Crystal, Symmetry, Functional, Formation enthalpy [eV per atom], experiment
Li₄SiSb₃, "Im3̄m, No. 229", r2SCAN meta-GGA, -0.23, -
NdTiTaO6, Pna21, r2SCAN meta-GGA, -3.46, -
K2CaTe2, I41/acd, r2SCAN+rVV10, -1.41, -
Mg2Ti6Zn, I4/mmm, DFT-LDA, -0.02, -
LiAlSnS₄, "I4̄, No. 82", r2SCAN+rVV10, -1.02, -
ZnAs₂, "P4₁2₁2, No. 92", r2SCAN meta-GGA, -0.22, "ZnAs2 (P21/c): formation enthalpy -7.6 kcal/mol, or -0.11 eV/atom (298 K)"
magnesiochromite (MgCr₂O₄), -, r2SCAN meta-GGA, -2.64, formation enthalpy -2.6415 eV/atom (298 K)
V2CoB3, Cmcm, r2SCAN meta-GGA, -0.61, -
BeWN₂, "R3m, No. 160", r2SCAN meta-GGA, -0.91, -
NaTaO₃, "R3̄c, No. 167", HSE06 hybrid DFT, -2.73, "NaTaO3 (orthorhombic perovskite, Pnma): formation enthalpy -1378 kJ/mol, or -2.856 eV/atom (powder, 298 K, oxide melt solution calorimetry with thermochemical cycle)"
BiTh₃Te₂, "P3̄m1, No. 164", r2SCAN+rVV10, -1.09, -
PF3, Pnma, r2SCAN+rVV10, -2.51, -
RbK₂Na₆Bi₃, "P3̄m1, No. 164", r2SCAN+rVV10, -0.52, -
Sr₃SnS₄, "Pm3̄m, No. 221", r2SCAN meta-GGA, -1.95, -
Ag₃B₅O₉, "P6̄m2, No. 187", r2SCAN meta-GGA, -1.70, -
Cs₃NiO₂(O₂), "P1̄, No. 2", r2SCAN+U, -1.19, -